Computed values

We ran r²SCAN+U+rVV10 on C<sub>4</sub>H<sub>12</sub>N<sub>2</sub>O<sub>10</sub>P<sub>2</sub>V<sub>2</sub> (P2<sub>1</sub>/c, No. 14) and found that its volume is 8.9 Å³/atom. In the lab, it shows a volume of 9.08 Å³/atom (293 K, diffraction).

We ran r²SCAN on La<sub>2</sub>MgRh<sub>3</sub>Ga<sub>4</sub> intermetallic (P-4m2, No. 115) and found that its reflectance (450 nm) is 55 %, its reflectance (550 nm) is 57 %, its reflectance (633 nm) is 55 % and its reflectance (650 nm) is 57 %.

When radium protactinium oxide (RaPa<sub>4</sub>O<sub>10</sub>) (I4/mmm, No. 139) is calculated with HSE06, the calculated band gap is 0.00 eV.

We ran r²SCAN+rVV10 on Ag1 Ge1 S1 Te1 (Cm, No. 8) and found that its resistivity times mean free path along worst axis is 552 ×10⁻¹⁶ Ω m².

When rubidium sodium plutonium fluoride (Rb<sub>3</sub>Na<sub>2</sub>PuF<sub>9</sub>) (P-3m1, No. 164) is calculated with r²SCAN, the net magnetic moment is 0.27 μB/atom.

We ran r²SCAN on ScZnSn (P63/mmc) and found that its reflectance (450 nm) is 51 %, its reflectance (550 nm) is 50 %, its reflectance (633 nm) is 54 % and its reflectance (650 nm) is 55 %.

We ran r²SCAN on barium lanthanum protactinium nitride (Ba<sub>3</sub>LaPa<sub>2</sub>N<sub>6</sub>) (C2/m, No. 12) and found that its volume is 18.9 Å³/atom.

When C4 Cs2 N4 Pt1 (Imma, No. 74) is calculated with r²SCAN shifted to the HSE06 gap, the refractive index at long wavelengths is 1.67, the electronic permittivity is 2.80, the refractive index at 589 nm is 1.71, the birefringence at long wavelengths is 0.188, the birefringence at 589 nm is 0.189 and the Abbe number is 27.

When Rb2PdPt2S4 (Fmmm) is calculated with r²SCAN+rVV10, the nearest neighbours (Pt–S) is 2.35 Å, the nearest neighbours (Pd–S) is 2.36 Å and the nearest neighbours (Rb–S) is 3.47 Å.

We ran r²SCAN on lanthanum rhodium aluminum silicide (La<sub>3</sub>RhAl<sub>3</sub>Si<sub>2</sub>) (P-62m, No. 189) and found that its unscreened plasma energy of free electrons is 2.56 eV, its least unscreened plasma energy over polarisations is 2.31 eV, its lowest plasmon is 13.93 eV, its sunlight absorbed by an opaque piece is 48 %, its daylight through a 10 nm film is 18 % and its width of hyperbolic range is 0.00 eV.

We ran HSE06 on Mg6ZnVO8 (P4/mmm) and found that its sizes of the largest moments within atomic spheres (V) is 2.21 μB.

When BaPtZn (P63/mmc) is calculated with r²SCAN, the elastic constant (C11) is 100 GPa, the elastic constant (C12) is 63.9 GPa, the elastic constant (C13) is 37.4 GPa, the elastic constant (C33) is 69.2 GPa and the elastic constant (C44) is 24.7 GPa.

When quadruple perovskite CaCu<sub>3</sub>Mn<sub>4</sub>O<sub>12</sub> (Im-3, No. 204) is calculated with r²SCAN+U, the field gradient's asymmetry (Mn) is 0.00, the quadrupole coupling size (Mn) is 9.60 MHz, the highest NQR line (Mn) is 2.88 MHz, the field gradient Vzz (O) is -9.39 ×10²¹ V/m², the field gradient's asymmetry (O) is 0.74 and the quadrupole coupling size (O) is 5.81 MHz.

When LaNiPtSn<sub>2</sub> intermetallic (P4/nmm, No. 129) is calculated with r²SCAN, the mean Bader basin volume (La) is 22.4 Å³, the mean Bader basin volume (Ni) is 17.1 Å³, the mean Bader basin volume (Pt) is 23.7 Å³ and the mean Bader basin volume (Sn) is 21.8 Å³.

When strontium calcium ruthenium oxide (SrCaRu<sub>2</sub>O<sub>6</sub>) (Pmc2<sub>1</sub>, No. 26) is calculated with r²SCAN, the site moments (Ru) is 1.12 μB.

When Ca4Mn3AlO10 (Pm) is calculated with r²SCAN+U, the magnetisation is 0.22 T.

When La<sub>2</sub>Ir<sub>2</sub>Sn intermetallic (C2/c, No. 15) is calculated with r²SCAN, the nearest neighbours (Ir–Ir) is 2.58 Å, the nearest neighbours (Ir–Sn) is 2.74 Å and the nearest neighbours (La–Ir) is 3.01 Å.

We ran r²SCAN on Ag2MnSnS4 (Pmn21) and found that its mean spins with what they induce (Mn) is 5 μB.

When La2 S1 Te2 (Ibam, No. 72) is calculated with HSE06, the calculated least direct gap is 1.20 eV, the calculated band gap with spin-orbit coupling is 0.61 eV and the calculated least direct gap with spin-orbit coupling is 1.07 eV.

When N3 O2 Zr8 (C2/m, No. 12) is calculated with r²SCAN, the elastic constant (C46) is 3.7 GPa.

When Ti<sub>4</sub>Pd<sub>2</sub>In<sub>5</sub> intermetallic (P2/m, No. 10) is calculated with r²SCAN, the electrons per atom (filled shells, Ti 3d) is 2.9, the band centre from the Fermi level (filled shells, Ti 3d) is -1.70 eV, the electrons per atom (filled shells, Pd 4d) is 9.2, the band centre from the Fermi level (filled shells, Pd 4d) is -3.98 eV, the electrons per atom (filled shells, In 5s) is 1.1 and the band centre from the Fermi level (filled shells, In 5s) is -6.03 eV.

When Sc2MgAl5 (Amm2) is calculated with r²SCAN, the elastic constant (C44) is 47.8 GPa, the elastic constant (C55) is 64.8 GPa and the elastic constant (C66) is 75.7 GPa.

We ran HSE06 on tin(IV) fluoride (Cmmm, No. 65) and found that its calculated band gap is 5.76 eV.

We ran r²SCAN on Ca6Cu2Al (Immm) and found that its interband ε2 (3 eV) is 4.4 and its interband ε2 (5 eV) is 3.0.

When Ba4CaTe5 (R-3m) is calculated with r²SCAN with spin–orbit coupling, the r2SCAN gap with the coupling is 1.62 eV.

When MnPt<sub>5</sub> intermetallic (C2/m, No. 12) is calculated with r²SCAN, the formation energy is -0.32 eV/atom.

When Y6Sn2SbSe3 (C2/m) is calculated with r²SCAN+rVV10, the reflectance (450 nm) is 36 %, the reflectance (550 nm) is 37 %, the reflectance (633 nm) is 37 % and the reflectance (650 nm) is 36 %.

We ran r²SCAN+rVV10 shifted to the HSE06 gap on C<sub>11</sub>H<sub>12</sub>N<sub>4</sub> (C2/c, No. 15) and found that its refractive index at long wavelengths is 1.73, its electronic permittivity is 3.00, its refractive index at 589 nm is 1.77, its birefringence at long wavelengths is 0.315, its birefringence at 589 nm is 0.360 and its Abbe number is 27.

When iron cobalt boride (FeCo<sub>3</sub>B<sub>4</sub>) (Pm, No. 6) is calculated with r²SCAN, the log moment slope with log volume is 3.77 and the hydrostatic bulk modulus is 291 GPa.

When rubidium bismuth neptunium selenide (Rb<sub>3</sub>BiNp<sub>2</sub>Se<sub>6</sub>) (C2/m, No. 12) is calculated with r²SCAN+rVV10, the magnetisation is 0.24 T.

We ran r²SCAN on β1-Cu<sub>3</sub>Al (Fm-3m, No. 225) and found that its unscreened plasma energy of free electrons is 9.29 eV, its lowest plasmon is 2.46 eV, its width of clear window above plasmon is 0.01 eV, its plasmonic quality −ε1/ε2 at 633 nm is 10, its sunlight absorbed by an opaque piece is 18 % and its daylight through a 10 nm film is 76 %.

We ran r²SCAN on Ca1 F4 Ge1 (Amm2, No. 38) and found that its energy above hull is 149 meV/atom, its cohesive energy is 4.69 eV/atom and its density is 3.71 g/cm³.